Calculated properties

| Crystal | Space group | measured | Theory | Result |
|---|---|---|---|---|
| cubic Rb₂NaRhF₆ | Fm3̄m | - | DFT-HSE06 | theoretical minimum direct energy gap 4.49 eV |
| monoclinic Te₈Se | C2 | - | DFT-HSE06 | theoretical minimum direct energy gap 0.73 eV |
| tetragonal RbHS (rubidium hydrosulfide) | P4/nmm | - | DFT-HSE06 | theoretical minimum direct energy gap 4.37 eV |
| tetragonal KMgBi | P4/nmm | band gap 0.02 eV (single crystal, 5.2 K, scanning tunnelling spectroscopy) | HSEsol | theoretical minimum direct energy gap 1.02 eV; calculated density 4.60 g/cm^3; E_compound − E_competing phases -148 meV/atom |
| monoclinic LiCoP₃O₉ | P2₁ | - | r2SCAN+U | theoretical minimum direct energy gap 3.83 eV |
| rhombohedral Hf₂Os₃Sb₂ | R3m | - | DFT-HSE06 | theoretical minimum direct energy gap 0.52 eV |
| triclinic CoVO₃ | P1̄ | - | DFT-r2SCAN | theoretical minimum direct energy gap 0.62 eV |
| rhombohedral CaGa₂N₂ | R3̄m | - | DFT-HSE06 | theoretical minimum direct energy gap 2.35 eV |